crystal, space group, case, theory, remark, result, experimental value
orthorhombic potassium aurate (KAuO₂), "Cmcm, #63", "(001) plane strained biaxially by +1.5%, remaining dimensions unchanged", PBEsol+D3(BJ), -, theoretical band gap Eg 1.4 eV, -
trigonal ordered CdCu₂S₁.₅Se₁.₅, "P3m1, #156", -, DFT (PBEsol), -, theoretical band gap Eg 0.0 eV, -
orthorhombic Pt₂AgZn, "Pmm2, #25", -, DFT (PBEsol), -, νH 0.382; longitudinal acoustic velocity (polycrystalline average) 4.028 km s⁻¹; transverse wave speed cT in a polycrystalline solid 1.762 km s⁻¹; ΘD (elastic) 240.2 K, -
trigonal HfZrTiTe₆, "P3m1, #156", -, DFT (PBEsol), -, electronic density of states near the Fermi level (within about 0.2 eV) 0.405 states/eV per atom, -
orthorhombic LaInS₃, "Pnma, #62", -, optB88-vdW, -, directional harmonic mean hole mass ⟨1/mh*⟩⁻¹ 0.579 mₑ, -
orthorhombic yttrium fluorosulfide (YSF), "Pnma, #62", "(001) plane strained biaxially by -3%, remaining dimensions unchanged", r2SCAN meta-GGA, -, mean distance to the closest neighbouring atom 2.390 Å; minimum distance from S to its nearest neighbors 2.685 Å; distance from S to its farthest first-shell neighbor 3.053 Å, -
Ag2CdGeS4, I-42m, +1% uniaxial strain along [100], PBEsol+D3(BJ), -, theoretical band gap Eg 0.5 eV, "unstrained Ag2CdGeS4 (Pna21): optical gap = 2.32 eV (at an unstated temperature, by diffuse reflectance spectroscopy)"
MgCN2, R-3m, -1% biaxial strain in the (0001) plane, DFT (PBEsol), -, energy difference ΔE with respect to the unstrained lattice 1.374 meV/atom; half-trace of the in-plane stress tensor (compression negative) -1.827 GPa, -
monoclinic zirconium triselenide (ZrSe₃), "P2₁/m, #11", "(001) plane strained biaxially by +3%, remaining dimensions unchanged", HSE06+D3(BJ), -, theoretical band gap Eg 1.2 eV, "ZrSe3 (P21/m): optical gap = 1.1 eV (for indirect transitions, at room temperature, from a Tauc plot of absorption, on a single crystal)"
monoclinic VAsP, "C2/m, #12", -, SOGGA, -, ΔHf -0.6 eV per atom, -
tetragonal TaPt₂, "I4/mmm, #139", -, HSE06 hybrid DFT, doubtful: it includes the strain energy of another functional's geometry, ΔHf -0.9 eV per atom, -
tetragonal ordered Sc₀.₅In₀.₅N, "I4₁/amd, #141", -, DFT (PBEsol), -, second-order elastic constant C13 139.3 GPa; second-order elastic constant C33 325.1 GPa; second-order elastic constant C44 137.7 GPa; νH 0.254; longitudinal acoustic velocity (polycrystalline average) 7.266 km s⁻¹; transverse wave speed cT in a polycrystalline solid 4.171 km s⁻¹, -